At the r²SCAN level, TiCo7 (space group Fm-3m) shows an incompressibility of 192 GPa.

According to r²SCAN, PuRhB₄ (space group Pbam, orthorhombic) has a mean atomic volume of 10.3 A^3/atom.

According to derived from the RPA on the spins' coupling (on r2SCAN+U's orbitals), La₃FeO₆ (space group Cmc2₁, orthorhombic) (remark: too small to rank the orders) has a RPA stabilisation of the most favourable antiparallel state with respect to the ferromagnet of 0.0 meV per magnetic atom.

According to r²SCAN, ScTi₃N₄ (space group Cmmm, orthorhombic) has a mean atomic volume of 9.9 A^3/atom.

According to revTPSS, CsCl-type CaHg has an enthalpy of formation of -0.58 eV per atom. In experiments on CaHg (Pm-3m), the formation enthalpy is -114 kJ/mol (298 K, Knudsen effusion mass spectrometry).

At the r2SCAN+U level, beta′-MoO3 (space group P21/c) shows an enthalpy of formation of -1.90 eV per atom. Experimentally, MoO3 (Pnma) has a formation enthalpy of -745.3 kJ/mol, or -1.931 eV/atom (298 K, Kubaschewski thermochemical tables).

According to HSE, Y₁₂Cu₅Bi (space group Immm, orthorhombic) has a computed band gap of 0.00 eV.

At the r²SCAN level, Cu₂ZnSiSe₂S₂ (space group C2, monoclinic) shows a magnetization M of 0.00 μB per atom.

At the r²SCAN level, CaGa (space group Cmcm) shows a modulus of elasticity in shear of 27 GPa and a Young's modulus (Y) of 66 GPa.

At the r²SCAN level, beta-Ga2Se3 (space group Cc) shows a mean atomic volume of 25.2 A^3/atom. In experiments on it, the volume is 24.56 Å³/atom (diffraction).

At the r²SCAN level, ordered AlSb₀.₁₂₅As₀.₈₇₅ (space group F-43m, cubic) shows an incompressibility of 72 GPa.

At the PBEsol+DMFT at 600 K with a fixed double counting, paramagnetic level, MnAlB (space group C2/m) shows a DMFT gap in the paramagnetic phase of 0.0 eV, a mass enhancement m*/m from DFT+DMFT of 1.40, a Sommerfeld parameter γ per f.u. in dynamical mean-field theory (DMFT) of 3.7 mJ/(mol K²), a largest instantaneous local magnetic moment along one axis from DMFT of 1.89 μ_B and a largest screened local moment along one axis from paramagnetic DMFT of 0.20 μ_B.

At the r²SCAN level, Sc2O3 (space group P-3m1) shows a computed band gap of 3.94 eV. Experimentally, Sc2O3 (Ia-3) has a band gap of 6.0 eV (approximate).

According to r²SCAN, Fe6GaAl5 (space group Cmmm) has an incompressibility of 140 GPa.

According to r²SCAN, Föppl-structure Li₂O₂ has an incompressibility of 81 GPa. Experimentally, it has a bulk modulus of 94.77 GPa (powder, synchrotron XRD in a diamond anvil cell to 57 GPa).

At the r²SCAN level, a (01-15)-oriented ordered Zr₀.₇₅Ti₀.₂₅N surface (space group R-3m, rhombohedral) shows a vacuum work function of 2.72 eV.

At the HSE level, Ca3N2 (space group C2/m) shows a computed band gap of 2.42 eV. Experiment gives Ca3N2 (α, anti-bixbyite, Ia-3) a band gap of 1.55 eV.

According to AFQMC on cohesion (with the RPA's size correction), HgWO₄ (space group C2/c, monoclinic) has an auxiliary-field QMC cohesive energy E_coh of 5.054 eV per atom and a ratio of the correlation contribution to the total cohesive energy of 54 %.

At the r²SCAN level, Li5IrZn2 (space group R-3m) shows a magnetization M of 0.00 μB per atom.

At the r2SCAN+rVV10 level, NaCaAs₃O₉ (space group P-1, triclinic) shows a mean atomic volume of 13.7 A^3/atom.

According to r²SCAN, a (311)-oriented MnNi₂ surface (space group Cmmm, orthorhombic) has a vacuum work function of 4.59 eV.

According to GGA-PBEsol, LaRhIn (space group P-62m) has an incompressibility of 96 GPa.

At the HSE level, CaSeO₄ (space group Pnma, orthorhombic) shows a computed band gap of 5.99 eV.

According to AFQMC on cohesion (against r2SCAN), scheelite-type RbIO₄ has a cohesive energy correction ΔE_coh from AFQMC of -0.01 eV per atom.